We ran PBEsol on lithium scandium nickel silicide (LiScNiSi) [F-43m] (-1.2% isotropic strain within the (001) plane) and found that its volume is 13 Å³/atom.
We ran mTASK on SnFBr [C2/m] and found that its calculated bandgap is 3.8 eV.
When Ti2Cu2InGa [P-6m2] is calculated with optB88-vdW, the DOS within ~0.2 eV of EF is 0.941 states/eV per atom.
When intermetallic Zr4Co4ZnAg [C2/m] is calculated with PBEsol, the DOS within ~0.4 eV of EF is 0.925 states/eV per atom, the G_VRH is 41.71 GPa, the E_VRH is 115.0 GPa, the highest Γ-point phonon frequency of the simulation cell is 270.1 1/cm, the mixing energy relative to Zr2Co2Ag and Zr2Co2Zn in the Immm structure is -0.875 meV atom⁻¹ and the isotropic Poisson ratio (VRH) is 0.379.
We ran sX-LDA on hexagonal La2O3 (+3.6% [1-100]/[0001] shear strain) and found that its calculated bandgap is 4.9 eV. When unstrained La2O3 (P-3m1) is measured, the band gap is 5.5 eV.
When Ge4SSe3 [Pmmm] is calculated with r2SCAN, the E_f is -0.1 eV atom⁻¹.
When LaSn2Ge2 [P-3m1] (on the lattice of LaGa2Ge2) is calculated with LDA, the DOS within ~0.2 eV of EF is 0.606 states/eV per atom.
When Sn7Si5C2 [R3m] is calculated with PBEsol, the volume is 22 Å³/atom.
When Ba2Sb2O5 [P21/c] is calculated with HSE06, the calculated minimum vertical band gap is 2.743 eV.
We ran PBEsol on sodium bismuth fluoride (NaBiF6) [R-3] and found that its G_VRH is 7.09 GPa, its E_VRH is 16.08 GPa, its elastic stiffness constant C11 is 14.11 GPa, its elastic stiffness constant C12 is -1.84 GPa and its elastic stiffness constant C13 is 8.07 GPa.
When sodium zinc tin telluride (Na2ZnSnTe4) [I-4] is calculated with MACE-MPA-0 (machine-learned potential), the volume is 37 Å³/atom.
We ran r2SCAN on hafnium tin nitride (Hf2SnN) [R-3m] (remark: doubtful; without LO-TO splitting) and found that its highest optical phonon frequency at Γ is 530 1/cm.
When intermetallic PdNiAgIn2 [P3m1] (P = 8 GPa) is calculated with PBEsol+DMFT, the largest local d moment surviving at long times in the paramagnet is 0.056 μ_B, the largest instantaneous d-shell magnetic moment is 0.926 μ_B and the ratio of the quasiparticle effective mass to the band mass is 1.109.
When intermetallic SrCaRhGa [R3m] is calculated with r2SCAN, the E_f is -0.5 eV atom⁻¹.
When In2Si2O7 [C2/m] is calculated with HSE06 (remark: without LO-TO splitting), the highest optical phonon frequency at Γ is 1157 1/cm. Measurements on it find a highest zone-centre phonon of 1175 cm⁻¹ (infrared spectroscopy).
We ran r2SCAN on K2BeGeTe4 [I-4] (+1% biaxial strain in the (001) plane) and found that its volume is 34 Å³/atom.